DFT results

PET-OMat-S (machine-learned potential) run on rhombohedral Rb3K3TeS2Se3 (R3, rhombohedral), +1.5% [1-100] uniaxial strain finished: wavenumber of the lowest-lying optical phonon at the Brillouin zone centre (negative if imaginary) = 33.03 1/cm
DFT (r2SCAN) run on tetragonal InB3P2Sb2 (P-4m2, tetragonal) (remark: without LO-TO splitting) finished: highest-frequency Γ mode without LO–TO splitting = 638 1/cm
PET-OMat-S (machine-learned potential) run on tetragonal Mn2CoZn (P4mm, tetragonal), biaxial ε∥ = -0.75%, (100) plane finished: wavenumber of the lowest-lying optical phonon at the Brillouin zone centre (negative if imaginary) = 176.9 1/cm
DFT-PBEsol run on cubic Mn2CoIn (F-43m, cubic), biaxial ε∥ = -1.5%, (111) plane (remark: not the ground state) finished: magnetic moment per atom = 1.87 Bohr magnetons per atom [measured: unstrained Mn2CoIn (F-43m): saturation moment per atom = 0.475 μB (polycrystal, 5 K, SQUID)]
DFT (LDA) run on cubic Y2AgSn (Fm-3m, cubic) finished: wavenumber of the lowest-lying optical phonon at the Brillouin zone centre (negative if imaginary) = 72.54 1/cm
WC run on trigonal Sc2O2S (P-3m1, trigonal), biaxial ε∥ = -1.5%, (0001) plane finished: elastic strain energy = 5.355 meV atom⁻¹, average in-plane stress (tensile positive) = -4.416 GPa
DFT (r2SCAN) run on HgIn4As4S (R3m) (remark: without LO-TO splitting) finished: highest-frequency Γ mode without LO–TO splitting = 307 1/cm
BEEF-vdW run on AgCuGa2Se4 (I-42m) finished: cell volume per atom = 24.8 Å^3/atom
PET-OMat-S (machine-learned potential) run on hexagonal WTiC2 (P-6, hexagonal) (remark: without LO-TO splitting) finished: highest-frequency Γ mode without LO–TO splitting = 812 1/cm
G0W0+BSE run on trigonal PbH2CdO2Cl2 (P3m1, trigonal) finished: Eb^exc of the direct-exciton ground state = 0.560 eV, energy of the lowest optically active exciton = 4.608 eV, refractive index n at 589 nm with electron-hole interaction = 2.027
DFT-PBEsol run on hexagonal Pd3In (P63/mmc, hexagonal) finished: cell volume per atom = 15.7 Å^3/atom
PET-OMat-S+D3(BJ) (machine-learned potential) run on tetragonal BeZn3Se4 (I-42m, tetragonal) finished: formation energy from the elements = -0.68 eV/atom
r2SCAN+SOC run on MoPt2Cu (Pmmm) finished: density of states within about 0.2 eV of the Fermi energy = 0.710 states/eV per atom, mean magnitude of the group velocity on the Fermi surface = 4.351 10⁵ m/s
DFT (r2SCAN) run on Cd2Zn3SSe4 (R3m), -1.5% biaxial strain in the (11-20) plane finished: elastic strain energy = 3.611 meV atom⁻¹, average in-plane stress (tensile positive) = -1.582 GPa
DFT (r2SCAN) run on rhombohedral TlAlPAs (R3m, rhombohedral) finished: calculated density = 5.596 g/cm^3, mean nearest-neighbour distance = 2.444 angstrom, a = 4.141 angstrom, c = 20.22 angstrom, average nearest-neighbor distance at the 4-coordinate Tl site = 2.605 angstrom
DFT (LDA) run on hexagonal BaCaBiH (P-6m2, hexagonal) finished: cell volume per atom = 27.4 Å^3/atom
MACE-MPA-0 (machine-learned potential) run on tetragonal Cs2CuAuCl6 (I4/mmm, tetragonal) finished: shear modulus (VRH average) = 6.62 GPa, isotropic Young's modulus in the Voigt–Reuss–Hill (VRH) scheme = 17.08 GPa, elastic constant C11 = 24.32 GPa, elastic constant C12 = 13.04 GPa, elastic constant C13 = 4.06 GPa, elastic constant C33 = 31.35 GPa
BLYP run on orthorhombic K2PdSe2 (Cmc21, orthorhombic) (remark: doubtful) finished: harmonic average of the effective mass of holes over crystal directions = 1.651 m0
CAM-B3LYP+SOC run on monoclinic Hg2Te2Se3S (Cm, monoclinic), biaxially strained by +1.5% in the (001) plane, cell otherwise fixed finished: calculated band gap = 3.44 eV
DFT (r2SCAN) run on orthorhombic LaTi2CoIr (Cmcm, orthorhombic) finished: density of states within about 0.2 eV of the Fermi energy = 0.907 states/eV per atom
DFT-PBEsol run on cubic Cs3SO4H (P-43m, cubic) finished: formation energy from the elements = -1.54 eV/atom
PET-OMAD-S (machine-learned potential) run on hexagonal Zr3In (P63/mmc, hexagonal) finished: shear modulus (VRH average) = 41.72 GPa, isotropic Young's modulus in the Voigt–Reuss–Hill (VRH) scheme = 109.8 GPa, elastic constant C11 = 154.2 GPa, elastic constant C12 = 79.07 GPa, elastic constant C13 = 63.36 GPa, elastic constant C33 = 174.0 GPa
TM run on InGaAl3P5 (Imm2) finished: cell volume per atom = 21.1 Å^3/atom
r2SCAN-L run on Ti4GeC2P (P-6m2) finished: formation energy from the elements = -0.99 eV/atom
hybrid DFT (HSE06) run on orthorhombic Cu3AsS4 (Pmn21, orthorhombic), biaxial ε∥ = +1%, (100) plane (remark: doubtful: the result may owe much to the strain of another method's geometry) finished: calculated direct band gap = 0.940 eV [measured: unstrained Cu3AsS4 (Pmn21): smallest direct gap = 1.44 eV (optical and photocurrent spectra)]
DFT (r2SCAN) run on monoclinic GeSi3C3Sn (Cm, monoclinic), biaxial ε∥ = +1%, (010) plane finished: longest Ge–X distance (X = first-shell neighbor) = 2.449 angstrom, perpendicular strain ε⊥ along the (010) normal = -0.399 %
HSE12 run on rhombohedral Ga3Al2N4P (R3m, rhombohedral), biaxial ε∥ = -0.5%, (10-10) plane finished: cell volume per atom = 12.3 Å^3/atom
DFT (r2SCAN) run on cubic Na3AgBr3I (Pm-3m, cubic) finished: maximum phonon frequency at Γ (simulation cell) = 203.5 1/cm
HISS run on tetragonal InB4P4Sb (I-4, tetragonal), at the lattice parameters of GaB4P4Sb finished: calculated direct band gap = 2.499 eV
DFT-PBEsol run on monoclinic ScLu2AlO6 (C2/m, monoclinic) finished: calculated band gap = 3.85 eV
PET-OMat-S (machine-learned potential) run on monoclinic CsRb2Bi3Te2SSe3 (Cm, monoclinic) finished: mixing energy relative to Cs3Bi3Te2SSe3 and Rb3Bi3Te2SSe3 in the Cm structure = 1.445 meV atom⁻¹
hybrid DFT (HSE06) run on orthorhombic RbHg2InSe4 (I222, orthorhombic) finished: cell volume per atom = 33.8 Å^3/atom